lautite (CuAsS) (space group Pnma) by DFT (PBEsol) => lattice constant a 11.26 Å, lattice constant b 3.758 Å, lattice constant c 5.367 Å, density 4.986 g/cm³, mean distance to the nearest neighbour 2.264 Å, shortest distance between two atoms 2.255 Å; vs experiment: a = 11.347, b = 3.753, c = 5.453 Å (298 K, diffraction, on the paper's own axes); CuAsS (lautite, Pna21): density 4.818 g/cm³ (calculated from X-ray cell)
PtFeCo3Ni3 (space group P4mm, tetragonal), point defect Cu_Co (next to 4 Co, 4 Fe and 4 Ni), under -1.5% of biaxial strain in the (001) plane, 8.33% Cu by DFT (PBE) => lattice constant a 3.540 Å, lattice constant c 7.378 Å, mean distance from the doped site to its 12 nearest neighbours 2.531 Å, change in volume per atom 0.198 %